formula; symmetry; case; functional; remark; result; experimental value
full-Heusler Co2MnSb; -; -; LDA (VWN); -; "D(E) averaged from about 0.2 eV below to about 0.2 eV above E_F 0.904 states/eV per atom; average Fermi velocity 2.417 10⁵ m/s; spin polarization near the Fermi level -47.06 %; largest local spin magnetic moment μ_spin 3.349 Bohr magnetons"; -
AlAu3; Pm-3m; -; LDA+SOC; -; "D(E) averaged from about 0.2 eV below to about 0.2 eV above E_F 0.335 states/eV per atom; average Fermi velocity 10.33 10⁵ m/s"; -
SnLu2N; R-3m, rhombohedral; -; rev-vdW-DF2; -; "D(E) averaged from about 0.2 eV below to about 0.2 eV above E_F 0.259 states/eV per atom; average Fermi velocity 6.593 10⁵ m/s"; -
Ti2ZrSe6; R-3, rhombohedral; +3% biaxial strain in the (0001) plane; GFN1-xTB (tight binding); doubtful: it relaxed to a cell whose proportions differ from the given one's by over 8%; "D(E) averaged from about 0.2 eV below to about 0.2 eV above E_F 1.912 states/eV per atom; E_strained − E_unstrained 12.03 meV/atom; half-trace of the in-plane stress tensor (compression negative) 2.718 GPa"; -
GaFeCo2; P4/mmm, tetragonal; on the lattice of Co2FeAl; r²SCAN; -; "D(E) averaged from about 0.2 eV below to about 0.2 eV above E_F 0.397 states/eV per atom; average Fermi velocity 3.958 10⁵ m/s; spin polarization near the Fermi level 0.03 %; largest local spin magnetic moment μ_spin 2.991 Bohr magnetons"; -
Ni6CoSb; P-6m2; -; GGA-PBEsol; -; "D(E) averaged from about 0.2 eV below to about 0.2 eV above E_F 1.170 states/eV per atom; spin polarization near the Fermi level -59.67 %; isotropic shear modulus μ (Hill approximation) 78.24 GPa; E_Hill 208.7 GPa; C11 331.8 GPa; C12 162.2 GPa"; -
Ga2ZrMg; P4/mmm, tetragonal; -; MS2; -; "D(E) averaged from about 0.2 eV below to about 0.2 eV above E_F 0.303 states/eV per atom; average Fermi velocity 7.217 10⁵ m/s"; -
Al4RhSrSi2; P4/mmm, tetragonal; -; HSE12s; -; D(E) averaged from about 0.2 eV below to about 0.2 eV above E_F 0.179 states/eV per atom; -
RhCu3; P-6m2; -; r²SCAN+SOC; -; "D(E) averaged from about 0.2 eV below to about 0.2 eV above E_F 0.673 states/eV per atom; average Fermi velocity 4.520 10⁵ m/s"; -
Ti2Co2Al; Immm; -; HSE12s; -; D(E) averaged from about 0.2 eV below to about 0.2 eV above E_F 0.407 states/eV per atom; -
Au4SnSiBi4; Pm; -; DFT-LDA; -; D(E) averaged from about 0.2 eV below to about 0.2 eV above E_F 0.471 states/eV per atom; -
Al4Ni3Fe; P4/mmm, tetragonal; -; r²SCAN; -; D(E) averaged from about 0.2 eV below to about 0.2 eV above E_F 0.564 states/eV per atom; -
Ti2GaSb3; P-4m2; -; HSE; -; D(E) averaged from about 0.2 eV below to about 0.2 eV above E_F 0.354 states/eV per atom; -
BiZr2NaTe2; R-3m, rhombohedral; -; BEEF-vdW; -; D(E) averaged from about 0.2 eV below to about 0.2 eV above E_F 0.443 states/eV per atom; -
Nb2BaNaO6; P4/mmm, tetragonal; -; WC; -; D(E) averaged from about 0.2 eV below to about 0.2 eV above E_F 0.179 states/eV per atom; -
AlLa; Pm-3m, cubic; on the lattice of YAl; GW (G0W0@PBEsol); -; "D(E) averaged from about 0.2 eV below to about 0.2 eV above E_F 0.366 states/eV per atom; average Fermi velocity 4.654 10⁵ m/s"; -
EuAgSeF; P4/nmm; +1% uniaxial strain along [110]; r²SCAN; -; "D(E) averaged from about 0.2 eV below to about 0.2 eV above E_F 2.318 states/eV per atom; spin polarization near the Fermi level 99.29 %; largest local spin magnetic moment μ_spin 6.804 Bohr magnetons; E_strained − E_unstrained 0.430 meV/atom; uniaxial tensile stress (negative in compression) 0.688 GPa"; -
NiMg2N2; C2/m, monoclinic; +3% biaxial strain in the (001) plane; vdW-DF-cx; -; D(E) averaged from about 0.2 eV below to about 0.2 eV above E_F 0.203 states/eV per atom; -
Hf3SiC; Cmcm, orthorhombic; -; r²SCAN+rVV10; -; D(E) averaged from about 0.2 eV below to about 0.2 eV above E_F 0.467 states/eV per atom; -
Ga2ZnAg2; P-3m1, trigonal; -; HSE12s; -; D(E) averaged from about 0.2 eV below to about 0.2 eV above E_F 0.197 states/eV per atom; -
2H-metallic silver; -; +2% biaxial strain in the (11-20) plane, other dimensions held; HSE; -; "D(E) averaged from about 0.2 eV below to about 0.2 eV above E_F 0.258 states/eV per atom; average Fermi velocity 14.56 10⁵ m/s; E_strained − E_unstrained 7.786 meV/atom; half-trace of the in-plane stress tensor (compression negative) 3.376 GPa"; -
PtIr2; Immm, orthorhombic; -; AM05; -; "D(E) averaged from about 0.2 eV below to about 0.2 eV above E_F 1.201 states/eV per atom; average Fermi velocity 4.750 10⁵ m/s"; -
L12 Pd3Pt; Pm-3m, cubic; -; r²SCAN; -; "D(E) averaged from about 0.2 eV below to about 0.2 eV above E_F 1.879 states/eV per atom; average Fermi velocity 2.740 10⁵ m/s; orientationally averaged unscreened plasma frequency 7.074 eV; direction-averaged resistivity scaling figure of merit (ρ_0λ) 4.494 10⁻¹⁶ Ω m²"; -
La2InGe; P4/mmm; -; HSE; -; "D(E) averaged from about 0.2 eV below to about 0.2 eV above E_F 0.499 states/eV per atom; isotropic shear modulus μ (Hill approximation) 26.59 GPa; E_Hill 69.07 GPa; C11 100.5 GPa; C12 40.19 GPa; C13 41.07 GPa"; -
AuNi; Pm-3m; -; OFR2; -; "D(E) averaged from about 0.2 eV below to about 0.2 eV above E_F 1.263 states/eV per atom; average Fermi velocity 2.741 10⁵ m/s"; -
InPtRhTi; I-4m2, tetragonal; on the lattice of ScRhPtIn; DFT-LDA; -; "D(E) averaged from about 0.2 eV below to about 0.2 eV above E_F 0.848 states/eV per atom; average Fermi velocity 2.006 10⁵ m/s"; -
hcp indium metal; -; -; DFT-LDA; -; "D(E) averaged from about 0.2 eV below to about 0.2 eV above E_F 0.466 states/eV per atom; orientationally averaged unscreened plasma frequency 10.39 eV; ab-plane unscreened plasma frequency 9.984 eV; bare c-axis plasma frequency ω_p,c 11.17 eV; direction-averaged resistivity scaling figure of merit (ρ_0λ) 6.939 10⁻¹⁶ Ω m²; ρ_0λ within the basal plane 7.504 10⁻¹⁶ Ω m²"; In (I4/mmm): plasma energy 10.9 eV (unrestricted Drude plus two-Lorentz fit)
RhKS2; R-3m, rhombohedral; on the lattice of AgRhS2; GGA-PBEsol; -; D(E) averaged from about 0.2 eV below to about 0.2 eV above E_F 0.140 states/eV per atom; -
rock-salt titanium(III) nitride; Fm-3m, cubic; -; WC; -; "D(E) averaged from about 0.2 eV below to about 0.2 eV above E_F 0.416 states/eV per atom; average Fermi velocity 7.101 10⁵ m/s"; -
Rh3Ru3MoTa; P-6m2, hexagonal; -; GGA-PBEsol; -; "D(E) averaged from about 0.2 eV below to about 0.2 eV above E_F 0.872 states/eV per atom; isotropic shear modulus μ (Hill approximation) 162.6 GPa; E_Hill 414.8 GPa; C11 523.1 GPa; C12 201.1 GPa; C13 184.9 GPa"; -
InPd2Zr; P6_3/mmc, hexagonal; -; GGA-PBEsol; -; "D(E) averaged from about 0.2 eV below to about 0.2 eV above E_F 0.626 states/eV per atom; isotropic shear modulus μ (Hill approximation) 46.24 GPa; E_Hill 126.0 GPa; C11 232.9 GPa; C12 121.7 GPa; C13 104.3 GPa"; -
ZnCu2Ti3; P4/mmm, tetragonal; -; r²SCAN; -; "D(E) averaged from about 0.2 eV below to about 0.2 eV above E_F 0.624 states/eV per atom; spin polarization near the Fermi level -7.67 %; largest local spin magnetic moment μ_spin 0.711 Bohr magnetons"; -